Calculated properties

formula & space group & case & functional & remark & result & observed \\
\hline
magnesium tin fluoride MgSnF6 & Fm-3m & - & DFT-r2SCAN & - & density 3.49 g/cm³; cohesive energy 4.44 eV/atom & - \\
lead manganese sulfide Pb15MnS48 & P1 & - & r²SCAN+rVV10 & - & bulk modulus 20 GPa & - \\
intermetallic SrPd2Ag3 & P6/mmm & - & DFT-r2SCAN & - & net moment 0.00 μB per atom & - \\
Sr2Al2SiO7 & P21 & - & an estimate of Ce³⁺'s light (r²SCAN+U ΔSCF and a learned potential's force constants, scaled to measurement) & - & estimated energy of Ce³⁺'s 5d-4f emission 3.48 eV & - \\
Sc6TeSe5 & C2/m & - & DFT-r2SCAN & - & energy of formation -1.71 eV per atom & - \\
mercury beryllium selenide Hg4BeSe5 & I-4 & (100) face & r²SCAN+rVV10 & about 0.3 eV more on a face of like energy & semilocal electron affinity 5.11 eV; semilocal ionisation energy 5.30 eV & - \\
intermetallic BaZnGa & P-6m2 & - & r²SCAN+rVV10 & the magnetic order is undecided & largest atomic moment 0.05 μB; magnetisation 0.03 T; size of the spin polarisation at Fermi level 44 % & - \\
titanium tantalum nitride TiTaN2 & P4/mmm & - & DFT-r2SCAN & - & energy of formation -1.50 eV per atom & - \\
ScAlGe & Cmcm & neutral Sc vacancy, Sc-rich & DFT-r2SCAN & - & defect formation energy 3.20 eV & - \\
rubidium manganese hydride Rb2MnH6 & Fm-3m & - & r²SCAN+rVV10 & - & volume 16.6 Å³ per atom & - \\
lead zirconium molybdenum oxide Pb15Zr16MoO48 & P1 & - & DFT-r2SCAN & - & energy of formation -2.68 eV per atom & - \\
nickel gallium boride Ni9GaB8 & Cmcm & pH: 7 & a Pourbaix diagram (r²SCAN, with tabulated energies of ions and oxides) & - & driving force to decompose in water at pH 7 and 1.23 V 4.26 eV per atom; share of its atoms other than O and H that dissolve or leave as gas at pH 7 and 1.23 V 92 %; volume of the solids with oxygen that it turns into at pH 7 and 1.23 V, over its own 0.2 & - \\
cadmium zinc sulfide CdZn2S3 & Cc & (33-1) face & DFT-r2SCAN & - & surface energy 0.51 J/m² & - \\
WRh2 & Pnma & - & DFT-r2SCAN & - & energy of formation -0.26 eV per atom & - \\
Zr2Se & Pnnm & - & r²SCAN+rVV10 & - & energy of formation -1.09 eV per atom & - \\
Mn2CoB2 & Cmmm & - & r²SCAN+rVV10 & - & bulk modulus 224 GPa & - \\
ScRhZn & I4mm & - & DFT-r2SCAN & - & net moment 0.00 μB per atom & - \\
YGe64 & P-43m & interstitial C & DFT-r2SCAN & - & volume that one added C atom takes up 3.3 Å³; change of the cell's net moment with one C atom added 0.00 μB & - \\
intermetallic ScRuSn (001) surface & I4/mmm & - & PET-MAD, on structures that it relaxed and DFT didn't & on (001), next to Sc and Sn & barrier to splitting gaseous H2 by a learned potential, which relaxed the structures 1.18 eV; barrier to splitting adsorbed H2 by a learned potential, which relaxed the structures 1.28 eV; transition-state energy for splitting H2 by a learned potential, which relaxed the structures 1.18 eV; energy of H2's fragments side by side by a learned potential, which relaxed the structures 0.89 eV & - \\
lanthanum copper selenide LaCuSe2 & P2_1/c & - & DFT-r2SCAN & - & density 6.40 g/cm³; energy above competing phases -17 meV/atom; cohesive energy 4.76 eV/atom & density 6.65 g/cm³ (monoclinic, X-ray) \\
defect chalcopyrite CdGa2Te4 & - & pair: Cd Ga & PET-MAD, in a cluster expansion on structures that the potential relaxed and DFT didn't & - & disordering temperature by a learned potential's cluster expansion 800 K; temperature of full disorder by a learned potential's cluster expansion 910 K; share of antisites at 1000 K by a learned potential's cluster expansion 64.7 %; ordering energy by a learned potential's cluster expansion 24 meV per atom & - \\
nickel gallium sulfide Ni2GaS3 & Cc & - & DFT-r2SCAN & - & largest atomic moment 1.03 μB; magnetisation 0.00 T; size of the spin polarisation at Fermi level 0.00 %; lead of parallel spins over the best other order -5 meV per magnetic atom & - \\
magnesium indium sulfide Mg2In2S5 & P-3m1 & - & r²SCAN+rVV10 & - & binding energy of a hydrogen-like donor 30.3 meV; orbital radius of a hydrogen-like donor 22.1 Å; static permittivity that screens a point charge 10.8 & - \\
hafnium zinc oxide Hf3ZnO & Cmcm & (130) face & r²SCAN+rVV10 & - & surface energy 1.99 J/m² & - \\
Cd3(BO3)(PO4) & Pna2_1 & - & DFT-r2SCAN & - & energy of formation -2.00 eV per atom & - \\
Cu2CdGeTe3Se & Cm & - & r²SCAN+rVV10 & - & net moment 0.00 μB per atom & - \\
intermetallic ZrOs (210) surface & Pm-3m & - & DFT-r2SCAN & - & work function 3.84 eV & - \\
Cu2ZnGeTeS3 & Cm & - & DFT-HSE06 & - & calculated least direct gap 1.13 eV; calculated band gap with spin-orbit coupling 1.10 eV & - \\
bcc Y & - & - & r²SCAN+rVV10 & - & volume 33.3 Å³ per atom & Y (P63/mmc): volume 33.18 Å³/atom (diffraction) \\
barium magnesium silicide BaMgSi & Pnma & - & DFT-HSE06 & - & calculated least direct gap 0.36 eV & - \\
Cu3PO4 (0001) surface & P-3m1 & - & the study of adsorption in HSE06+D4 (starting from r²SCAN's structures) & - & adsorption energy of H by HSE06+D4 1.08 eV & - \\
BaErAuTe3 & Cmcm & - & r²SCAN+rVV10 & - & energy of formation -1.43 eV per atom & - \\